First-principles data

formula  symmetry  functional  shear modulus G [GPa]  elastic modulus [GPa]  Poisson ratio  calculated density [g/cc]  bulk modulus B [GPa]  universal anisotropy index A^U  lab value
La2Pd4CuZn3  P-4m2  DFT (r2SCAN)  20.3  57.1  0.41  8.42  102  0.21  -
CaY₂Se₃  P3̄m1  DFT (r2SCAN)  35.4  90.8  0.28  5.13  70.0  2.2  -
LiMgVO₄  Cmcm  DFT (r2SCAN)  60.6  152  0.26  3.24  104  0.27  -
Y₃Ge₇  Cmmm  DFT (r2SCAN)  40.5  104  0.28  6.22  78.0  0.67  -
Ca₂TaPt₃Si₄  P4̄m2  DFT (r2SCAN)  46.2  124  0.35  8.90  135  0.06  -
V₈CN₂  C2/m  DFT (r2SCAN)  108  283  0.31  6.02  245  0.32  -
Pt3IrO8  P63mc  DFT (r2SCAN)  62.4  164  0.32  10.5  142  0.30  -
Ba₃Ru₂IrO₉  R3̄m  DFT (r2SCAN)  47.5  125  0.32  7.55  114  0.42  -
SrPt₄Ga₆  P6̄m2  DFT (r2SCAN)  39.2  107  0.36  11.2  132  0.45  -
Ba₃GaBi  C2/m  r²SCAN+rVV10  9.8  25.5  0.29  5.48  19.7  0.85  -
Fe₂Ir  Cmcm  DFT (r2SCAN)  104  269  0.30  12.9  221  0.73  -
La3Rh2In3  C2/m  DFT (r2SCAN)  31.8  82.0  0.29  7.68  64.8  0.83  -
MgFe₂O₄  Cmcm  r²SCAN+U  82.3  216  0.31  4.86  190  1.6  MgFe2O4 (Fd-3m): density = 4.506 g/cm³; MgFe2O4 (alloy, Fd-3m): shear modulus = 80.1 GPa (ultrasonics at 300 MPa); MgFe2O4 (spinel, Fd-3m): bulk modulus = 170.5 GPa (300 K, powder XRD equation of state)
In4SbTe3  I4/mmm  r²SCAN+rVV10  23.3  61.0  0.31  6.89  52.6  0.45  -
Ba₂Au₆ZnAl  R3̄m  DFT (r2SCAN)  18.0  49.6  0.38  10.6  68.5  1.6  -
C₁₆H₁₇N  P2₁  r²SCAN+rVV10  4.3  11.3  0.31  1.20  9.8  2.3  -
La₂CoCrO₆  R3̄  r²SCAN+U  96.2  247  0.28  7.04  188  0.06  -
C₁₃H₈BrNOS  P2₁  r²SCAN+rVV10  4.8  12.5  0.31  1.84  10.7  1.9  -
HoAuIn  P6̄2m  DFT (r2SCAN)  41.5  109  0.31  11.8  94.8  2.3  -
Ca₂Ir₂GaSn₃  Cm  DFT (r2SCAN)  41.4  106  0.28  8.60  78.2  0.89  -
scheelite-type AgTcO₄  I4₁/a  DFT (r2SCAN)  13.5  37.2  0.38  5.52  49.7  0.22  -
MgNi₄Zn₃  P4/mmm  DFT (r2SCAN)  64.8  169  0.31  7.89  147  2.7  -
Ti₄C₂BiAs  P6̄m2  DFT (r2SCAN)  82.5  208  0.26  7.12  145  0.04  -
PrRh₂Si₂  I4/mmm  DFT (r2SCAN)  88.9  221  0.24  7.79  142  0.48  -